First-principles data

Q: What does GGA-PBEsol give for SbFeSe$_3$ (R3)?
A: The net moment is 0.00 μB per atom.

Task: estimate the r2SCAN+rVV10 result for SrMgO$_2$ (P4/mmm).
Answer: volume 13.9 Å³ per atom

Task: estimate the MACE-MPA-0 (machine-learned potential) result for Co$_2$Pd (P$\bar{3}$m1) ((0001) in-plane biaxial strain of -3%).
Answer: volume 12.1 Å³ per atom

Task: estimate the GGA-PBEsol result for HfCo$_2$PdSi$_4$ (Pm).
Answer: density of states within about 0.2 eV of the Fermi level 0.453 states/eV per atom

Q: What does r²SCAN give for In$_3$P$_2$As (I$\bar{4}$m2) ((100) in-plane biaxial strain of -1.6%)?
A: The hole mass (harmonic mean over directions) is 0.140 m_e, the energy relative to the unstrained cell is 5.466 meV/atom and the mean in-plane stress, positive in tension is -2.074 GPa.

Q: What does vdW-DF-cx give for TaW$_4$GeSi$_9$ (I4mm) (remark: doubtful: it includes the strain energy of another functional's geometry)?
A: The energy of formation is -0.34 eV per atom.

Task: estimate the GGA-PBE result for antiperovskite Fe3RhN (Pm-3m).
Answer: net moment 1.81 μB per atom
In experiments on Fe3RhN (Pm-3m), the net moment is 1.66 μB/atom (from the saturation magnetisation).

Task: estimate the GGA-PBE result for Nb$_2$WMo$_2$ (I4/mmm) (uniaxial strain ∥ [100]: -3%).
Answer: lattice constant c 16.32 Å, density 11.35 g/cm³, mean distance to the nearest neighbour 2.757 Å, shortest distance from Nb to its first shell of neighbours 2.770 Å, longest distance from Nb to its first shell of neighbours 3.367 Å and mean transverse strain 0.808 %

Q: What does MACE-MPA-0 (machine-learned potential) give for Hf$_2$TiNb$_2$N$_5$ (Immm)?
A: The energy of formation is -1.48 eV per atom.

Q: What does PET-OMat-S (machine-learned potential) give for OsBC (P$\bar{6}$m2)?
A: The volume is 9.5 Å³ per atom.

Task: estimate the GGA-PBEsol result for tetragonal BaTiO3 (P4mm) (+2% biaxial strain in the (001) plane, other dimensions held) (remark: without LO-TO splitting).
Answer: top optical phonon 511 cm⁻¹
When unstrained BaTiO3 (P4mm) is measured, the highest zone-centre phonon is 515 cm⁻¹ (single crystal, Raman).

Task: estimate the PET-MAD-S 1.6+D3(BJ) (machine-learned potential) result for W$_3$MoSe$_8$ (Imm2) ((010) in-plane biaxial strain of +1%).
Answer: volume 21.2 Å³ per atom